Simulation summary

When MgAgAl4 (space group C2/m) (+2.4% biaxial strain in the (001) plane) is calculated with HSE, the V/N is 17.9 Å³ per atom.
When In<sub>5</sub>AlAs<sub>6</sub> (space group P3m1) (uniaxially strained by -0.75% along [1-100]) is calculated with GGA-PBEsol, the V/N is 27.2 Å³ per atom.
When CuAg<sub>3</sub>Zn<sub>4</sub> (space group P4/mmm) is calculated with HISS+SOC, the density of electronic states g(E) within roughly 0.2 eV on either side of the Fermi level is 0.207 states/eV per atom.
When Hf<sub>2</sub>RhCu<sub>3</sub> (space group P4mm) is calculated with r²SCAN+rVV10, the density of electronic states g(E) within roughly 0.2 eV on either side of the Fermi level is 0.460 states/eV per atom.
When fergusonite lutetium orthotantalate (space group C2/c) (-2.4% equibiaxial strain in (001)) is calculated with r²SCAN, the total (electronic + ionic) dielectric constant is 17.9. As measured, unstrained LuTaO4 (M'-type fergusonite, P2/a, P2/c) has a static permittivity of 16.2 (ceramic, 300 K, infrared reflectivity fit).
We ran r²SCAN on AgInTeSe (space group P1) and found that its calculated E<sub>g</sub> is 0.00 eV.
When Ge2SeTe (space group I-42d) is calculated with WC, the density of electronic states g(E) within roughly 0.2 eV on either side of the Fermi level is 0.436 states/eV per atom.
We ran HISS on Sr4AsBiO (space group I4mm) and found that its V/N is 29.7 Å³ per atom.
When WTiSi2C4 (space group P3m1) is calculated with HSEsol, the calculated E<sub>g</sub> is 0.00 eV.
We ran r²SCAN on MnFeGa (space group I4mm) and found that its net magnetization is 1.99 Bohr magnetons per atom.
When NbAl<sub>7</sub> (space group Fm-3m) is calculated with HSE, the density of electronic states g(E) within roughly 0.2 eV on either side of the Fermi level is 0.493 states/eV per atom.
We ran vdW-DF-cx on Cd<sub>3</sub>Mg<sub>2</sub>S<sub>4</sub>Te (space group R3m) and found that its hole conductivity effective mass (directional harmonic mean) is 0.458 mₑ.
When Ga<sub>2</sub>Al<sub>3</sub>P<sub>2</sub>As<sub>3</sub> (space group R3m) is calculated with GGA-PBEsol, the frequency of the lowest Γ-point optical mode (negative values denote imaginary frequencies) is 50.85 1/cm, the lattice thermal conductivity (κ<sub>xx</sub> + κ<sub>yy</sub> + κ<sub>zz</sub>)/3 at room temperature is 31.45 W/(m·K), the phonon thermal conductivity perpendicular to the c-axis at room temperature is 37.18 W/(m·K) and the κ<sub>l</sub>,avg (300 K, no isotope scattering) is 31.85 W/(m·K).
We ran LDA on Ag2SnH6 (space group P-3m1) and found that its density of electronic states g(E) within roughly 0.2 eV on either side of the Fermi level is 0.121 states/eV per atom.
When SnCoGe (space group F-43m) is calculated with SOGGA, the frequency of the lowest Γ-point optical mode (negative values denote imaginary frequencies) is 162.0 1/cm.
We ran r²SCAN on PbBe<sub>2</sub>ZnSe<sub>4</sub> (space group Pm) and found that its hole conductivity effective mass (directional harmonic mean) is 0.419 mₑ.
When Pd<sub>5</sub>Zn (space group Cmmm) is calculated with GGA-PBEsol, the V/N is 14.3 Å³ per atom.
When MoAu (space group P21/m) is calculated with PET-OMAD-S (machine-learned potential) (remark: without LO-TO splitting), the maximum zone-center phonon frequency (no LO-TO splitting) is 244 1/cm.
When Hf<sub>3</sub>CN<sub>2</sub> (space group Immm) is calculated with optB86b-vdW, the V/N is 11.8 Å³ per atom.
We ran r²SCAN on W<sub>2</sub>S<sub>3</sub>O<sub>3</sub> (space group C2/m) and found that its calculated E<sub>g</sub> is 0.00 eV.
We ran GGA-PBEsol on Heusler ZrNi<sub>2</sub>In (space group Fm-3m) and found that its frequency of the lowest Γ-point optical mode (negative values denote imaginary frequencies) is 105.2 1/cm.
When orthorhombic potassium metaniobate (+1.2% equibiaxial strain in (001)) is calculated with MACE-MPA-0 (machine-learned potential), the V/N is 14.0 Å³ per atom. In experiments on unstrained KNbO3 (Amm2), the volume is 12.94 Å³/atom (diffraction).
When Hf<sub>2</sub>Zr<sub>2</sub>P (space group P-3m1) is calculated with LDA, the V/N is 20.2 Å³ per atom.
When CaCdZnO<sub>3</sub> (space group P2<sub>1</sub>/m) is calculated with HSE, the V/N is 12.2 Å³ per atom.
When HfTa<sub>3</sub>C<sub>4</sub> (space group Pm-3m) is calculated with OFR2, the V/N is 11.3 Å³ per atom.
When MgSc2C (space group R-3m) (on the lattice of MgSc2O) is calculated with HSE, the frequency of the lowest Γ-point optical mode (negative values denote imaginary frequencies) is 120.6 1/cm.
We ran MACE-MPA-0 (machine-learned potential) on Co4Al3Ge (space group P4/mmm) (-3% biaxial strain in the (001) plane) (remark: without LO-TO splitting) and found that its maximum zone-center phonon frequency (no LO-TO splitting) is 375 1/cm.
When Ti<sub>3</sub>VC<sub>2</sub>Si<sub>2</sub> (space group P3m1) is calculated with r²SCAN, the V/N is 12.4 Å³ per atom.
When LiLuAg<sub>2</sub>P<sub>2</sub> (space group P-3m1) is calculated with MACE-MPA-0 (machine-learned potential), the incompressibility is 92 GPa.
We ran PET-MAD-S 1.6 (machine-learned potential) on Mg<sub>3</sub>Hf<sub>4</sub>Zr<sub>2</sub> (space group P-1) (external pressure of 3 GPa) (remark: without LO-TO splitting) and found that its maximum zone-center phonon frequency (no LO-TO splitting) is 246 1/cm.
We ran r²SCAN on MgAg<sub>2</sub> (space group C2/c) and found that its density of electronic states g(E) within roughly 0.2 eV on either side of the Fermi level is 0.262 states/eV per atom, its direction-averaged ω<sub>p</sub> is 7.435 eV and its direction-averaged ρλ is 11.30 10⁻¹⁶ Ω m².
When Ta<sub>3</sub>TeS (space group Cmcm) is calculated with vdW-DF3-opt2, the density of electronic states g(E) within roughly 0.4 eV on either side of the Fermi level is 0.594 states/eV per atom and the Ta<sub>3</sub>Te<sub>2</sub>–Ta<sub>3</sub>S<sub>2</sub> mixing energy (I4/mmm endmembers as reference) is -9.257 meV/atom.